Simulation summary

We ran rVV10 on triclinic C4H5BrN2O [P-1] (under 2 GPa pressure) and found that its volume is 10 Å³/atom. In experiments on C4H5BrN2O (P-1) at ambient pressure, the volume is 11.53 Å³/atom (293 K, diffraction).
When hexagonal CaSe [P6_3/mmc] is calculated with DFT (r2SCAN), the volume is 27 Å³/atom.
We ran DFT (PBEsol) on rhombohedral ThBi [R-3m] and found that its volume is 30 Å³/atom.
When NiAs-type NbS [P6_3/mmc] is calculated with DFT (r2SCAN), the volume is 16 Å³/atom. Experiment gives it a volume of 15.42 Å³/atom (diffraction).
We ran r2SCAN+rVV10 on Pb2Mo2NO5 [P4/mmm] and found that its volume is 13 Å³/atom.
We ran DFT (r2SCAN) on monoclinic IrSnTe4 [P2/m] (P2/m-ordered, unlike-pair fraction 67%) and found that its volume is 28 Å³/atom.
We ran rigid-ion Morse (force field) on normal spinel Mg2TiO4 [Fd-3m] and found that its volume is 11 Å³/atom.
When tetragonal Ti5Ir [P4/mmm] is calculated with PET-OMAD-S (machine-learned potential), the volume is 16 Å³/atom.